Computed values

Q: What does r2SCAN+rVV10 give for CsInAl2Br8 (R-3)?
A: The absolute value of the nuclear quadrupole coupling constant of indium is 0.224 MHz, the frequency of the uppermost In NQR line is 0.037 MHz, the zz component of the Al electric-field-gradient tensor in its principal axis system is -0.25 ×10²¹ V/m², the electric field gradient asymmetry η at the aluminum nucleus is 0.00, the absolute value of the nuclear quadrupole coupling constant of aluminum is 0.873 MHz and the frequency of the uppermost Al NQR line is 0.262 MHz.

When K1 N2 Ta1 (Pbca) is measured, the band gap is 2.5 eV (powder, diffuse reflectance).
Task: estimate the HSE06 hybrid DFT result for K1 N2 Ta1 (I-42d).
Answer: calculated Eg (direct) 3.68 eV, calculated band gap with SOC 3.66 eV and calculated min. direct gap (incl. SOC) 3.66 eV

Task: estimate the r2SCAN+rVV10 result for Ag1 Cs1 Cu2 I4 (I222).
Answer: calculated min. direct gap (incl. SOC) 2.86 eV

Task: estimate the r2SCAN meta-GGA result for rocksalt americium monosulfide.
Answer: number of 6d electrons per americium atom in filled states 1.7, number of 5f electrons per americium atom in filled states 6.8, centroid of the occupied Am 5f PDOS (EF = 0) -0.70 eV, number of 3p electrons per sulfur atom in filled states 4.4 and centroid of the occupied S 3p PDOS (EF = 0) -4.30 eV

Q: What does r2SCAN meta-GGA give for HfTiV2Ge2 (I4mm)?
A: The DOS at the Fermi level (SOC included) is 0.38 per eV per atom.

Task: estimate the r2SCAN meta-GGA result for Mg1 Y5 (P4/mmm).
Answer: total magnetic moment per atom 0.0 μB per atom

Q: What does r2SCAN meta-GGA give for TlInHfF6 (P42nm)?
A: The number of 6s electrons per thallium atom in filled states is 1.9, the barycentre of the filled part of the Tl 6s band referenced to the valence band edge Ev is -2.91 eV, the number of 6p electrons per thallium atom in filled states is 0.4, the barycentre of the filled part of the Tl 6p band referenced to the valence band edge Ev is -3.69 eV, the number of 5s electrons per indium atom in filled states is 1.8 and the barycentre of the filled part of the In 5s band referenced to the valence band edge Ev is -0.83 eV.

Task: estimate the r2SCAN+rVV10 result for C₁₇H₁₁NO (P-1).
Answer: absolute value of the nuclear quadrupole coupling constant of nitrogen 3.87 MHz and frequency of the uppermost N NQR line 3.12 MHz